PBEsol run on Co2NiPt2 [Imm2, orthorhombic], -2.25% biaxial strain in the (001) plane, other dimensions held finished: density of states within about 0.2 eV of the Fermi level = 1.108 states/eV per atom, spin polarisation near the Fermi level = -49.97 %, largest spin moment on one atom = 1.736 μB, mean in-plane stress, positive in tension = -14.36 GPa
evGW0@r2SCAN run on Cd2Hg2S2Se3Zn [Cm, monoclinic] finished: computed band gap = 0.86 eV
HSE06+D3 run on Ne [Im-3m, cubic], +3% biaxial strain in the (001) plane, other dimensions held (remark: doubtful: two programs disagree under rVV10) finished: hole mass (harmonic mean over directions) = 5.938 m_e, energy relative to the unstrained cell = -2.680 meV/atom
MACE-MPA-0 (machine-learned potential) run on Ta4WCr3N4 [Amm2] finished: bulk modulus = 282 GPa
rVV10 run on C28H14O6 [P2_1/c, monoclinic] (remark: doubtful: the cell isn't fully relaxed) finished: volume = 9.7 Å³/atom; vs experimental value: volume = 10.24 Å³/atom (diffraction)
HISS run on Fe9Al2In [P-3m1] finished: net moment = 2.14 μB/atom
r2SCAN+SOC run on MgHf2Pt4Zn [R-3m], +1.2% uniaxial strain along [0001] finished: volume = 16.6 Å³/atom
r2SCAN run on BiNb2O6 [C2/m, monoclinic] finished: energy of formation = -2.40 eV/atom
PBEsol run on Co3Ti5 [P4/mmm, tetragonal], at 9 GPa finished: volume = 12.8 Å³/atom
r2SCAN run on AgFe2SbTe4 [Aem2, orthorhombic] (remark: doubtful: it relaxed to a cell whose proportions differ from the given one's by over 8%) finished: volume = 31.7 Å³/atom
SOGGA run on HfS6Se2Sn3 [P3m1, trigonal] (remark: doubtful: it includes the strain energy of another functional's geometry) finished: energy of formation = -0.70 eV/atom
HSE06+D3(BJ) run on LiH4PCO3 [P2_1/c, monoclinic] finished: computed smallest direct gap = 7.842 eV, hole mass (harmonic mean over directions) = 3.840 m_e
PBEsol run on HfSe4Sr2 [P2_1/m, monoclinic] finished: mean electron mass = 0.59 m_e
SCAN run on Ag2CuIn [P3m1] (remark: doubtful) finished: density of states within about 0.2 eV of the Fermi level = 0.259 states/eV per atom
r2SCAN+rVV10+SOC run on GaLaY3Zn3 [R-3m, rhombohedral], R-3m order with 50% unlike pairs (remark: doubtful: it includes the strain energy of another functional's geometry) finished: energy relative to the R3m order with 50% unlike pairs = -7.118 meV/atom
rSCAN run on L10 RhTi, -1.5% uniaxial strain along [001] finished: mean Fermi velocity = 3.465 10⁵ m/s